DFT results

## hexagonal Y5Sb3 in P6_3/mcm, No. 193
r²SCAN results
shear modulus G: 41 GPa
Young's modulus (Y): 103 GPa

## orthorhombic Sr3Fe2O5 in Immm, No. 71
r2SCAN+rVV10 results
formation energy: -2.4 eV/atom

## triclinic Al9As8N in P1, No. 1
r²SCAN results
shear modulus G: 48 GPa
Young's modulus (Y): 121 GPa

## monoclinic SrAs2P in C2/m, No. 12
r²SCAN results
V/N: 24 Å³/atom

## orthorhombic lanthanum scandate
r²SCAN results
calculated E_g^dir: 4.50 eV
lab value: band gap = 6.0 eV (onset of optical conductivity)

## tetragonal HgMnAl4Se8 in P-4, No. 81
r²SCAN results
V/N: 26 Å³/atom

## Zr5CoSb3 in P63/mcm
r2SCAN+rVV10 results
maximum on-site magnetic moment: 1.36 μB
net magnetization: 0.00 T
spin polarization ratio at the Fermi energy (absolute value): 0.00 %
energy gain of the FM state over the most stable alternative spin configuration: -8 meV per magnetic atom

## Tl2CdSiTe4 in I-42m, temperature: 300, doping: 20
r2SCAN's bands with HSE06's correction to the gap (with spin-orbit coupling) results
calculated E_g with SOC (negative values indicate band overlap): 0.83 eV